Simulation summary

## ScInCs2S4 (space group P-3m1)
vdW-DF-cx results
ΔHf: -1.7 eV per atom

## MoSiGe (space group P3212), at 6 GPa
DFT (r2SCAN) results
lowest Γ-point phonon frequency excluding acoustic modes (imaginary reported as negative): 157.9 cm^-1

## Mo6Ta2W (space group P-31m)
MS1 results
N(E) within ~0.2 eV of EF: 0.460 states/eV per atom

## InAl8 (space group I4/mmm)
LAK results
remark: doubtful
N(E) within ~0.2 eV of EF: 0.347 states/eV per atom

## YLa5O9 (space group P3m1)
HSE06+BSE results
refractive index n at 589 nm with electron-hole interaction: 2.166

## ordered Hg0.25Mg0.75S0.5Se0.5 (space group Pmm2)
DFT (PBEsol) results
low-frequency dielectric constant: 10

## ordered MgZn0.5Cd0.5PtO4 (space group Imm2), -0.5% [010] uniaxial strain
hybrid DFT (HSE06) results
calculated direct band gap: 2.701 eV

## zircon-type ScVO4 (space group I41/amd)
HISS results
calculated band-gap energy: 5.1 eV
experiment: optical gap = 3.49 eV (77 K, lowest band of the luminescence excitation spectrum)

## Fe2In3 (space group P-3m1)
HSEsol results
cell volume per atom: 19 Å^3/atom

## AlMoNb2 (space group Ama2)
r2SCAN+SOC results
cell volume per atom: 17 Å^3/atom

## AlGa2Ti (space group I4/mmm)
hybrid DFT (HSE06) results
lowest Γ-point phonon frequency excluding acoustic modes (imaginary reported as negative): 145.5 cm^-1

## AlBiSe (space group P21/m), +2.4% uniaxial strain along [010], other dimensions held
r2SCAN+D3(BJ) results
E_strain: 3.860 meV atom⁻¹
σ_uniaxial (tensile > 0): 1.682 GPa

## YVSe4 (space group I41/a)
hybrid DFT (HSE06) results
cell volume per atom: 25 Å^3/atom

## PtLi2Na2O4 (space group C2/m)
HISS results
calculated direct band gap: 4.350 eV

## TaTiSi2 (space group Pmn21)
HISS results
calculated band-gap energy: 0.0 eV

## Sr3AsBr3 (space group Pm-3m)
r2SCAN+D3(BJ) results
lowest Γ-point phonon frequency excluding acoustic modes (imaginary reported as negative): 33.37 cm^-1
average electronic part of the relative permittivity: 4.274
directionally averaged long-wavelength refractive index: 2.067
linear birefringence (e-ray index minus o-ray index): 0.000

## AuPdAgMg (space group Pmmm)
PET-OMAD-S (machine-learned potential) results
remark: without LO-TO splitting
ω_max(Γ): 240 cm^-1

## VNi (space group P4/mmm)
HISS+SOC results
calculated band-gap energy: 0.0 eV

## Pb2AlNbO6 (space group Fm-3m)
LAK results
cell volume per atom: 12 Å^3/atom

## Ag4PtPd4 (space group I4/mmm), -2% [001] uniaxial strain
PET-OMat-S (machine-learned potential) results
lowest Γ-point phonon frequency excluding acoustic modes (imaginary reported as negative): 92.28 cm^-1

## AlB2PAs2 (space group Imm2)
PET-OMat-S (machine-learned potential) results
elastic-constant Debye temperature TD: 585.2 K

## GaNaO2 (space group I-42d), (100) in-plane biaxial strain of -3%, no out-of-plane cell relaxation
mTASK results
calculated band-gap energy: 5.4 eV

## PtHfLi4O6 (space group C2)
r2SCAN+D3(BJ)-ATM results
ΔHf: -2.3 eV per atom

## TaHf2Se4Te2 (space group P3m1), +1% axial strain along [1-100] at fixed cross-section
r2SCAN+D3(BJ) results
N(E) within ~0.2 eV of EF: 0.355 states/eV per atom
E_strain: 0.907 meV atom⁻¹
σ_uniaxial (tensile > 0): 1.104 GPa

## 4H-SiC
DFT (r2SCAN) results
cell volume per atom: 10 Å^3/atom
experiment: SiC (R3m): volume = 10.35 Å³/atom (diffraction)

## Ca3Li2Al (space group P4/mmm)
BEEF-vdW results
cell volume per atom: 29 Å^3/atom

## HfS3 (space group P21/m), +4.5% axial strain along [010] at fixed cross-section
r2SCAN+D3(BJ) results
E_strain: 19.96 meV atom⁻¹
σ_uniaxial (tensile > 0): 6.682 GPa

## YMn2Cu (space group R3m), on the lattice of YMn2Zn
AM05 results
remark: doubtful: a missing or small moment may come from starting with too little spin, or none
magnetic moment per atom: 0.0 μ_B/atom

## GeSi5C6 (space group Pmm2)
GFN1-xTB (tight binding) results
calculated direct band gap: 2.083 eV

## AlBi2Ca2BO8 (space group Cm)
DFT (PBEsol) results
highest zone-center phonon frequency of the computed cell: 1206 cm^-1

## TiSiC2 (space group Pmn21)
DFT (PBEsol) results
remark: without LO-TO splitting
ω_max(Γ): 759 cm^-1

## NiYGe2 (space group R-3m)
r2SCAN+rVV10 results
ab-plane ρ × λ: 18.16 10⁻¹⁶ Ω m²
ρλ figure of merit for c-axis transport: 16.59 10⁻¹⁶ Ω m²